{"formula": "Ba3Au2Zn2P4", "sg": "P-3m1, #164", "case": "ε_biax = -3% in the (0001) plane", "xc": "DFT-PBEsol", "N(E) within ~0.4 eV of EF [states/eV per atom]": 0.234, "mean biaxial stress (tension positive) [GPa]": -3.735}
{"formula": "W2Co3Ni3", "sg": "R32, #155", "case": "ε_biax = +2.25% in the (0001) plane", "xc": "WC", "N(E) within ~0.2 eV of EF [states/eV per atom]": 0.831}
{"formula": "CsNa2AsO4", "sg": "I-42m, #121", "xc": "DFT-PBEsol", "volumetric mass density [g/cm3]": 3.938, "mean NN distance [Å]": 2.038, "lattice parameter a [Å]": 5.884, "length of lattice vector c [Å]": 7.742, "average of the 4 shortest interatomic distances from the As site [Å]": 1.723}
{"formula": "antifluorite Li2Se", "sg": "Fm-3m, #225", "xc": "DFT (LDA)", "Poisson's ratio (Hill)": 0.198, "longitudinal wave velocity of the polycrystalline aggregate [km s⁻¹]": 5.008, "isotropic aggregate VS [km s⁻¹]": 3.073, "Debye temperature from elastic constants [K]": 392.7}
{"formula": "Cu5Ga", "sg": "Cmmm, #65", "xc": "DFT-PBEsol", "lowest ω_opt(Γ) (< 0 if imaginary) [cm^-1]": 138.6}
{"formula": "Nb3Ru5Ni4", "sg": "Pmmm", "xc": "DFT (r2SCAN)", "volumetric mass density [g/cm3]": 10.49, "mean NN distance [Å]": 2.641, "lattice parameter a [Å]": 3.800, "lattice constant b [Å]": 3.831, "length of lattice vector c [Å]": 11.08, "average of the 12 shortest interatomic distances from the Ni site [Å]": 2.665}
{"formula": "KCdInCl6", "sg": "P312, #149", "xc": "DFT-PBEsol", "εs": 6.7}
{"formula": "ZrS3", "sg": "Cmcm, #63", "case": "at 1.5 gigapascals", "xc": "HSE06+D3", "volume per atom [A^3/atom]": 20.5}
{"formula": "W3ReS7Te", "sg": "P3m1, #156", "xc": "r2SCAN+D3(BJ)", "ΔEf [eV per atom]": -0.69}
{"formula": "MnFeZrGe2", "sg": "I-4m2, #119", "xc": "MVS", "N(E) within ~0.2 eV of EF [states/eV per atom]": 0.442, "spin polarization ratio near the Fermi energy [%]": -15.58, "max. atomic spin moment ms [μB]": 3.142}
{"formula": "TiZnPt10P2", "sg": "I4/mmm, #139", "xc": "optPBE-vdW", "volume per atom [A^3/atom]": 15.7}
{"formula": "zinc-blende SrO", "xc": "optB88-vdW", "VRH shear modulus G [GPa]": 11.98, "E_VRH [GPa]": 33.92, "total energy with respect to the NaCl-type structure [meV per atom]": 247.6, "isotropic aggregate VS [km s⁻¹]": 1.746, "Debye temperature from elastic constants [K]": 210.8, "observed": "SrO (Fm-3m): shear modulus 58.7 GPa, Young's modulus 142.3 GPa (300 K, Hill average of single-crystal elastic constants); SrO (phase not stated): transverse speed of sound 3.584 km/s (80 K, Hill average of single-crystal elastic constants); SrO (rock salt, Fm-3m): Debye temperature 438.5 K (296 K, from elastic constants, Hill average of single-crystal elastic constants, ultrasonic pulse)"}